Calculated properties

Q: What does DFT-r2SCAN give for Ba₄Ru₃O₁₀ [No. 64]?
A: The formation energy is -2.16 eV/atom.

Q: What does DFT-r2SCAN give for zinc-blende ZnSe [No. 216]?
A: The isotropic shear modulus is 30.5 GPa, the isotropic Young's modulus is 79.2 GPa, the isotropic Poisson's ratio is 0.299, the elastic constant C11 is 90.6 GPa, the elastic constant C12 is 53.2 GPa and the elastic constant C13 is 53.2 GPa.
In experiments on it, the shear modulus is 29.1 GPa, the Young's modulus is 69 GPa, the Poisson's ratio is 0.28 (sphalerite, CVD material), the C11 is 80.96 GPa (single crystal) and the C12 is 48.8 GPa (298 K).